Simulation summary

| Formula | Symmetry | Case | Method | Remark | Result | measured |
|---|---|---|---|---|---|---|
| tetragonal La$_{2}$RhNiB$_{2}$N$_{2}$ | #115 | - | DFT-PBEsol | - | bulk modulus K 176 GPa | - |
| In2SbGaAlAs5 | Cm | +3% uniaxial strain along [001] | DFT-PBEsol | doubtful: the gap is so narrow that the bands may be crossed or inverted | calculated band gap 0.12 eV | - |
| rhombohedral ScIn$_{3}$O$_{6}$ | #146 | - | DFT-r2SCAN | doubtful | directionally averaged hole effective mass (harmonic mean) 1.947 m0 | - |
| Hf2VS2Se3Te | Cm | - | DFT (LDA) | doubtful: it includes the strain energy of another functional's geometry | formation energy per atom -1.06 eV per atom | - |
| cubic MnIrCoGe | #216 | - | DFT-HSE06 | - | bulk modulus K 181 GPa | - |
| KLaSn2O6 | Imm2 | - | DFT-HSE06 | - | calculated smallest direct gap 3.533 eV | - |
| hexagonal In$_{2}$Sb | #194 | on the lattice of In2Bi | r2SCAN+SOC | doubtful | electronic DOS in a window of about ±0.2 eV centered on the Fermi energy 0.378 states/eV per atom | - |
| GaAl2N3 | Immm | - | DFT-r2SCAN | - | formation energy per atom -1.06 eV per atom | - |
| CuMoO4-III | P-1 | -4.5% biaxial strain in the (010) plane | HSE12 | not the ground state | total magnetic moment per atom 0.17 μ_B/atom | - |
| cubic Mn$_{2}$CoSn | #216 | - | MACE-MPA-0 (machine-learned potential) | without LO-TO splitting | top zone-centre optical mode 206 cm^-1 | - |
| CaMg2Sb2 | P-3m1 | - | DFT-PBEsol | - | average κ$_{L}$ at 300 K 5.209 W m⁻¹ K⁻¹; κ$_{L}$ (⊥ c, 300 K) 5.165 W m⁻¹ K⁻¹; c-axis phonon thermal conductivity κ$_{ph}$ at T = 300 K 5.297 W m⁻¹ K⁻¹; directionally averaged lattice thermal conductivity at 300 K without isotope scattering 5.267 W m⁻¹ K⁻¹ | thermal conductivity = 4.55 W/(m K) (polycrystal, 295 K, laser flash) |
| tetragonal Pb$_{3}$GeTe$_{8}$ | #89 | - | DFT-HSE06 | - | calculated band gap 0.00 eV | - |
| CoNiGeSi | Pmc21 | - | DFT-PBEsol | - | formation energy per atom -0.46 eV per atom | - |
| Al3PAsSb | C222 | -3% uniaxial strain along [010] | DFT-PBEsol | - | V/N 23.8 Å^3/atom | - |
| Fr2KLuI6 | Fm-3m | - | DFT-PBEsol | - | elastic modulus C$_{11}$ 30.11 GPa; elastic modulus C$_{12}$ 3.40 GPa; elastic modulus C$_{44}$ -0.81 GPa | - |
| AlB4P4Sb | Imm2 | - | PET-OMAD-S (machine-learned potential) | - | Debye temperature (elastic) 635.0 K | - |
| tetragonal Cs$_{2}$GeClBr$_{5}$ | #107 | - | PET-OMAD-S+D3(BJ) (machine-learned potential) | without LO-TO splitting | top zone-centre optical mode 273 cm^-1 | - |
| tetragonal MgCd$_{4}$Se$_{5}$ | #82 | - | r2SCAN+D4 | - | calculated band gap 1.50 eV | - |
| tetragonal HfZrMoCo | #99 | - | DFT-r2SCAN | - | total magnetic moment per atom 0.11 μ_B/atom | - |
| cubic VW | #227 | +1.5% biaxial strain in the (111) plane, other dimensions held | WC | - | electronic DOS in a window of about ±0.2 eV centered on the Fermi energy 0.958 states/eV per atom; average v$_{F}$ 4.852 10⁵ m/s | - |
| rhombohedral TiF | #166 | at 1.5 GPa | HISS | - | electronic DOS in a window of about ±0.2 eV centered on the Fermi energy 0.233 states/eV per atom; average v$_{F}$ 1.451 10⁵ m/s | - |
| hexagonal MoB$_{4}$ | #194 | - | DFT-PBEsol | - | formation energy per atom -0.29 eV per atom | - |
| zinc-blende BeTe | - | -0.5% uniaxial strain along [001] | DFT-r2SCAN | without LO-TO splitting | top zone-centre optical mode 458 cm^-1 | BeTe (F-43m): highest zone-centre phonon = 461 cm⁻¹ (film, Raman scattering) |
| TiTlAuAg<sub>2</sub>Te<sub>4</sub> | P-42m | - | TPSS | - | V/N 33.8 Å^3/atom | - |